Calculated properties

We ran PET-OMat-S+D3(BJ) (machine-learned potential) on NbP in I41md (-2% uniaxial strain along [001]) and found that its volume is 15.4 Å³/atom.
We ran DFT-PBE on Cd2CuGeO4 in Cm and found that its volume is 14.7 Å³/atom.
We ran BLYP on Ta<sub>2</sub>In<sub>3</sub> intermetallic in P4/m, tetragonal and found that its volume is 21.7 Å³/atom.
We ran vdW-DF2 on Li<sub>3</sub>AgAuF<sub>5</sub> (lithium silver gold fluoride) in Imm2, orthorhombic and found that its volume is 12.0 Å³/atom.
We ran DFT-PBEsol on Ta3Re7 in P3m1 and found that its volume is 15.6 Å³/atom.
When Pb<sub>5</sub>S<sub>4</sub>Se in I4/mmm, tetragonal (at 6 GPa) is calculated with DFT-r2SCAN, the volume is 24.8 Å³/atom.
When Sn<sub>2</sub>CN<sub>4</sub> in Aea2, orthorhombic is calculated with DFT-PBEsol, the volume is 18.8 Å³/atom.
We ran DFT-PBEsol on Sn<sub>2</sub>SiGeO<sub>8</sub> in Pmmm, orthorhombic and found that its volume is 10.4 Å³/atom.
We ran rev-vdW-DF2 on SnNbMoSe<sub>6</sub> (tin niobium molybdenum selenide) in P3m1, trigonal and found that its volume is 22.6 Å³/atom.
When In3GaPSb3 in Pmm2 is calculated with PET-OMAD-S (machine-learned potential), the volume is 30.6 Å³/atom.
When CaPbAl<sub>4</sub>Te<sub>8</sub> (calcium lead aluminum telluride) in P422, tetragonal is calculated with PET-MAD-S 1.6 (machine-learned potential), the volume is 32.3 Å³/atom.
When Ir<sub>3</sub>O<sub>8</sub> (iridium oxide) in Cmmm, orthorhombic is calculated with DFT (LDA), the volume is 11.0 Å³/atom.
We ran DFT-PBE on InTe<sub>2</sub> (indium telluride) in P-3m1, trigonal (+2% biaxial strain in the (001) plane) and found that its volume is 31.3 Å³/atom.
We ran SevenNet-0 (machine-learned potential) on SiGe in Cm, monoclinic (+2.4% biaxial strain in the (001) plane) and found that its volume is 22.5 Å³/atom.
We ran revTPSS on Zr<sub>3</sub>BiN (zirconium bismuth nitride) in Cmcm, orthorhombic and found that its volume is 18.7 Å³/atom.
When La2CoO4 in I4/mmm is calculated with DFT-PBEsol, the volume is 12.8 Å³/atom. Experiment gives La2CoO4 (Cmce) a volume of 13.50 Å³/atom (diffraction).
We ran MACE-MPA-0 (machine-learned potential) on Sr2ZrTiO6 in Amm2 and found that its volume is 13.8 Å³/atom.
We ran MACE-MPA-0 (machine-learned potential) on RuCo in P3m1 (+1.6% uniaxial strain along [0001]) and found that its volume is 12.7 Å³/atom.
When wurtzite boron nitride (-2% uniaxial strain along [11-20]) is calculated with DFT-PBEsol, the volume is 5.8 Å³/atom. In experiments on unstrained BN (F-43m), the volume is 5.91 Å³/atom (diffraction).
We ran DFT-PBE on TiSiC<sub>2</sub> in P3m1, trigonal and found that its volume is 11.8 Å³/atom.
When In<sub>2</sub>Ga<sub>5</sub>As<sub>7</sub> (indium gallium arsenide) in P1, triclinic (-1.2% biaxial strain in the (100) plane) is calculated with PET-MAD-S 1.6 (machine-learned potential), the volume is 24.0 Å³/atom.
We ran DFT-PBEsol on Mg2SSe in P3m1 and found that its volume is 24.3 Å³/atom.
We ran PET-MAD-S 1.6 (machine-learned potential) on Ba2SrTi3O9 in P4mm (+0.8% biaxial strain in the (001) plane) and found that its volume is 12.7 Å³/atom.
When TaVN<sub>2</sub> (tantalum vanadium nitride) in P-6, hexagonal (at 1.5 GPa) is calculated with DFT (LDA), the volume is 10.0 Å³/atom.